Task: estimate the r2SCANh result for uranium tungsten oxide (UWO6) (space group R-3, rhombohedral) (remark: without LO-TO splitting).
Answer: maximum zone-center phonon frequency (no LO-TO splitting) 981 cm⁻¹

Task: estimate the PBE0 result for radium lutetium protactinium oxide (Ra2LuPaO6) (space group Fm-3m, cubic) (remark: without LO-TO splitting).
Answer: maximum zone-center phonon frequency (no LO-TO splitting) 774 cm⁻¹

Task: estimate the r2SCANh result for LiZn2Ga5P8H4 (space group I-4m2, tetragonal) (remark: without LO-TO splitting).
Answer: maximum zone-center phonon frequency (no LO-TO splitting) 2523 cm⁻¹

Q: What does r2SCANh give for CdGeN2 (space group Pna21) (remark: without LO-TO splitting)?
A: The maximum zone-center phonon frequency (no LO-TO splitting) is 825 cm⁻¹.

Q: What does r2SCANh give for Zn3Te2S (space group Cmc2_1, orthorhombic) (remark: without LO-TO splitting)?
A: The maximum zone-center phonon frequency (no LO-TO splitting) is 298 cm⁻¹.

Q: What does r2SCANh give for zinc iodide (ZnI3) (space group C2, monoclinic) (remark: without LO-TO splitting)?
A: The maximum zone-center phonon frequency (no LO-TO splitting) is 189 cm⁻¹.

Q: What does r2SCANh give for Ba2Hg6ZrTi7O24 (space group R3) (remark: without LO-TO splitting)?
A: The maximum zone-center phonon frequency (no LO-TO splitting) is 801 cm⁻¹.

Q: What does r2SCAN+U give for MgNiP2O7 (space group C2, monoclinic) (remark: without LO-TO splitting)?
A: The maximum zone-center phonon frequency (no LO-TO splitting) is 1144 cm⁻¹.

Task: estimate the r²SCAN result for calcium monotelluride (space group P6_3/mmc, hexagonal) (remark: without LO-TO splitting).
Answer: maximum zone-center phonon frequency (no LO-TO splitting) 173 cm⁻¹

Q: What does r2SCANh give for bismuth zirconium titanium oxide (Bi8Zr3Ti5O28) (space group P1, triclinic) (remark: without LO-TO splitting)?
A: The maximum zone-center phonon frequency (no LO-TO splitting) is 782 cm⁻¹.

Q: What does r2SCANh give for tungstia (space group P2_1/c, monoclinic) (remark: without LO-TO splitting)?
A: The maximum zone-center phonon frequency (no LO-TO splitting) is 1095 cm⁻¹.

Task: estimate the HSE06 result for Ruddlesden-Popper Sr2TiO4 (space group I4/mmm) (remark: without LO-TO splitting).
Answer: maximum zone-center phonon frequency (no LO-TO splitting) 575 cm⁻¹
Measurements on it find a highest zone-centre phonon of 578 cm⁻¹ (powder, Raman).